compound & space group & system & experimental value & functional & remark & result \\
\hline
Ba2NiRuTe6 & P2/m & - & - & r2SCAN & - & magnetic moment 0.00 μB/atom \\
chalcopyrite LiGaTe$_{2}$ & - & - & band gap = 2.31 eV (chalcopyrite) & an optimally tuned hybrid with spin-orbit coupling & - & calculated band gap 2.71 eV \\
La$_{2}$AlO$_{4}$ & I4/mmm, No. 139 & - & - & r2SCAN & - & density 6.86 g/cm³; energy above competing phases 54 meV/atom; cohesive energy 6.70 eV/atom; states at Fermi level 0.14 per eV per atom \\
Tl$_{9}$BiTe$_{6}$ & I4/m, No. 87 & - & - & r²SCAN+rVV10 & - & bulk modulus 30 GPa \\
AuBO$_{2}$ & R-3c, No. 167 & - & - & r2SCAN & - & density 6.90 g/cm³; energy above competing phases 170 meV/atom; cohesive energy 5.27 eV/atom \\
Co3NiIr5Pt & Pm & - & - & r2SCAN & - & bulk modulus 285 GPa \\
LiH & F-43m, No. 216 & - & - & HSE06 & - & calculated least direct gap 6.42 eV \\
LuZn$_{11}$ & Pm-3m, No. 221 & - & - & r²SCAN, Reuss's bound at 300 K & - & Reuss bulk modulus at 300 K by r2SCAN 87.0 GPa \\
Heusler Co$_{2}$FeSi & - & - & ordered moment = 2.6 μB (L2_1 full Heusler, for Fe, 300 K, XMCD at L2), saturation magnetisation = 1.508 T (L21) & r²SCAN+rVV10 & - & largest atomic moment 3.10 μB; magnetisation 1.60 T; size of the spin polarisation at Fermi level 67 %; lead of parallel spins over the best other order 185 meV per magnetic atom \\
Hf$_{6}$AlP$_{2}$ & P-6, No. 174 & - & - & r²SCAN+rVV10 & - & volume 18.4 Å³/atom \\
Mn$_{2}$PN$_{3}$ & Cmc2$_{1}$, No. 36 & - & - & r2SCAN & - & largest atomic moment 3.78 μB; magnetisation 0.00 T \\
SrCaAu2As2 & Pnnm & pair: Ca Sr & - & PET-MAD, in a cluster expansion on structures that the potential relaxed and DFT didn't & not scaled to DFT & share of antisites at 1000 K by a learned potential's cluster expansion, scaled to DFT 50 %; ordering energy by a learned potential's cluster expansion, scaled to DFT -1 meV per atom \\
tetragonal Cr$_{5}$Si$_{3}$ (112) surface & - & - & - & r2SCAN & - & surface energy 1.93 J/m2 \\
BaCd$_{2}$P$_{2}$ & P-3m1, No. 164 & - & band gap = 1.46 eV (powder, photoluminescence) & HSEsol & - & calculated band gap 1.50 eV \\
As9F & R3 & - & - & r²SCAN+rVV10 & - & volume 31.1 Å³/atom \\
half-Heusler NbRuSb & F-43m, No. 216 & - & - & r2SCAN & - & relative energy of the ZrBeSi-type form 363 meV per atom \\
V$_{5}$O$_{6}$ & Fddd, No. 70 & element: Li & - & derived from the filling of voids (a learned potential's choice of filling) & - & capacity on filling it with Li 75 mAh/g \\
LiCa$_{2}$Mn$_{2}$P$_{3}$ & Cmcm, No. 63 & - & - & r2SCAN & - & energy above competing phases 68 meV/atom \\
AgMnSbO$_{4}$F$_{2}$ & P-1, No. 2 & - & - & r²SCAN+U+rVV10 & - & volume 11.4 Å³/atom \\
Mn$_{2}$VS$_{3}$ & Pmmn, No. 59 & - & - & r²SCAN+rVV10 & - & largest atomic moment 4.21 μB; magnetisation 0.00 T \\
fluorite CaF$_{2}$ & - & - & smallest direct gap = 12.1 eV (far-UV reflectance) & r2SCAN & - & calculated least direct gap 8.29 eV \\
Cs$_{10}$MoAs$_{14}$O$_{3}$SI$_{2}$ (100) surface & P1, No. 1 & - & - & r²SCAN+rVV10 & perhaps lowered by a distortion & surface energy 0.22 J/m2 \\
Fe$_{5}$Co$_{3}$Al$_{20}$ & Amm2, No. 38 & - & - & r2SCAN & - & density 4.29 g/cm³; energy above competing phases 2 meV/atom; cohesive energy 4.20 eV/atom; states at Fermi level 0.28 per eV per atom \\
Ti$_{2}$CO$_{2}$ & C2/m, No. 12 & - & - & r²SCAN+rVV10 & - & formation energy -2.28 eV/atom \\
PuNi3-type ThFe3 & R-3m & - & - & r2SCAN & - & bulk modulus 108 GPa \\
Na4CdFe2SnO8 & C2/m & - & - & r2SCAN & - & magnetic moment 0.00 μB/atom \\
Co2Al2S5 & Pm & - & - & r²SCAN+rVV10 & - & formation energy -0.91 eV/atom \\
V$_{5}$Te$_{4}$ & C2/m, No. 12 & - & - & r²SCAN+rVV10 & - & calculated band gap 0.00 eV \\
Ta$_{2}$O$_{4}$(CO$_{3}$) & C2/c, No. 15 & - & - & r²SCAN+rVV10 & - & magnetic moment 0.00 μB/atom \\
HgBeO$_{2}$ & Pna2$_{1}$, No. 33 & - & - & r²SCAN+rVV10 & - & formation energy -1.60 eV/atom \\
VTe & R-3m, No. 166 & - & - & r²SCAN+rVV10 & - & calculated least direct gap 0.63 eV \\
HfNbNi$_{2}$ & R3m, No. 160 & - & - & r2SCAN & - & volume 14.7 Å³/atom \\